Calculated properties

With MACE-MPA-0 (machine-learned potential), we obtain for ZnMg$_{2}$O$_{3}$ (space group P-3m1) (+0.8% [1-100] uniaxial strain) a volume per atom of 9.9 Å3/atom. Calculations on a sheet of CeTe3 (+2% biaxial strain in its plane) with HSE06 hybrid DFT yield a maximum local spin moment of 0.962 μ_B. With DFT (PBE), we obtain for Ti (space group Im-3m) a volume per atom of 17.2 Å3/atom. In experiments on it, the volume is 17.68 Å³/atom (298 K, diffraction). With PET-OMAD-S (machine-learned potential), we obtain for ordered In$_{0.5}$Ga$_{0.5}$N (space group R3m) a lowest zone-center optical phonon frequency (negative if imaginary) of 101.3 cm⁻¹. With PET-OMAD-S (machine-learned potential), we obtain for Al$_{2}$NiCo (space group P4/mmm) (biaxial ε$_{∥}$ = -1.2%, (100) plane) a lowest zone-center optical phonon frequency (negative if imaginary) of 184.9 cm⁻¹. With DFT (PBE), we obtain for Ni$_{2}$CoFe (space group Fm-3m) a volume per atom of 11.3 Å3/atom. With DFT (PBE), we obtain for Pd2As (space group Cmc21) (+1.5% biaxial strain in the (001) plane) a volume per atom of 16.2 Å3/atom. Measurements on unstrained Pd2As (Cmc21) find a volume of 14.98 Å³/atom (diffraction). Calculations on WHf5Cr2N8 (space group Cm) with DFT (PBEsol) (remark: not the ground state) yield a net spin moment of 0.12 μB per atom. With PBE+U, we obtain for CuCo$_{11}$O$_{16}$ (space group P2/m) a heat of formation of -1.34 eV/atom. With DFT (PBE), we obtain for wurtzite InP (space group P63mc) (+0.8% uniaxial strain along [1-100]) a volume per atom of 26.7 Å3/atom. In experiments on unstrained InP (F-43m), the volume is 25.03 Å³/atom (diffraction). With revTPSS, we obtain for Zr2NbRu3Si3 (space group Amm2) (remark: doubtful: it includes the strain energy of another functional's geometry) a heat of formation of -0.92 eV/atom. Calculations on GaB$_{2}$N$_{2}$P (space group P3m1) with r2SCAN meta-GGA yield a lowest zone-center optical phonon frequency (negative if imaginary) of 176.5 cm⁻¹. Calculations on BiAuTe$_{2}$ (space group P3m1) with WC yield an electronic density of states near the Fermi level (within about 0.2 eV) of 0.291 states/eV per atom and a mean Fermi velocity ⟨v$_{F}$⟩ of 4.783 10⁵ m/s. With DFT (PBEsol), we obtain for orthorhombic PbCl$_{2}$ a harmonic mean of the directional hole effective masses of 1.641 m0. Calculations on GaMnPt$_{2}$ (space group Fm-3m) with DFT (PBE) yield a volume per atom of 15.2 Å3/atom. Calculations on RbPb₂AsBr₂ (space group P-6m2, #187) with DFT (PBEsol) yield a volume per atom of 32.5 Å3/atom. Calculations on Bi$_{2}$S$_{3}$ (space group R-3m) with LDA (VWN) yield a calculated minimum direct band gap of 0.421 eV. As measured, Bi2S3 (Pnma) has a smallest direct gap of 1.7 eV (electrodeposited film). With PBE+U, we obtain for PbFe$_{6}$O$_{8}$ (space group I4/mmm) a maximum local spin moment of 3.730 μ_B. Calculations on rocksalt ZnO (space group Fm-3m) (biaxial ε$_{∥}$ = -1%, (001) plane) with DFT (PBE) yield a volume per atom of 10.0 Å3/atom. Experimentally, unstrained ZnO (P63mc) has a volume of 11.90 Å³/atom (293 K, diffraction). With DFT (PBEsol), we obtain for rocksalt BaTe (+3.6% uniaxial deformation along [001], cell otherwise fixed) a lowest zone-center optical phonon frequency (negative if imaginary) of 68.83 cm⁻¹, an average ε$_{∞}$ of 6.146 and a directionally averaged long-wavelength refractive index of 2.479. Experiment gives unstrained BaTe (Fm-3m) a refractive index of 2.44 (at 589 nm). Experiment gives unstrained BaTe (rock-salt, Fm-3m) an electronic permittivity of 5.66. With PW91, we obtain for HfN (space group P6$_{3}$/mmc) (biaxial ε$_{∥}$ = +1%, (0001) plane) a N(E$_{F}$) of 0.269 states/eV per atom. Calculations on zabuyelite (Li2CO3) (space group C2/c) (+1.6% biaxial strain in the (001) plane) with DFT (PBEsol) yield an a-axis lattice constant of 8.488 angstrom, a b of 5.070 angstrom, a c-axis length of 6.092 angstrom, a density ρ of 2.099 g/cm³, an average nearest-neighbour interatomic distance of 1.500 angstrom and a minimum first-shell distance around O of 1.284 angstrom. When Li2CO3 (C2/c) is measured, a = 8.345, b = 4.975, c = 6.16 Å (4 K, neutron powder diffraction, on the paper's own axes). When unstrained Li2CO3 (monoclinic, C2/c) is measured, the density is 2.11 g/cm³ (298 K). Calculations on ordered Sn$_{0.75}$Si$_{0.25}$C (space group P-43m) (biaxial ε$_{∥}$ = -2.4%, (001) plane) with GLLB-SC yield a calculated E$_{gap}$ of 2.47 eV. Calculations on HgCd$_{2}$MgTe$_{4}$ (space group Pm) (-2.25% [010] uniaxial strain) with DFT (PBEsol) yield a harmonic mean of the directional hole effective masses of 0.145 m0, a total energy per atom referenced to zero strain of 2.231 meV/atom and a uniaxial normal stress (compression negative) of -0.900 GPa.